Simulation summary

In2Te5 (I4/m) by DFT (PBEsol) => volume 33.2 Å³ per atom [expt.: In2Te5 (C2/c): volume 35.19 Å³/atom (diffraction)]
HfSSe (C2/m), sheet, 3 layers by DFT-LDA => electron affinity 5.51 eV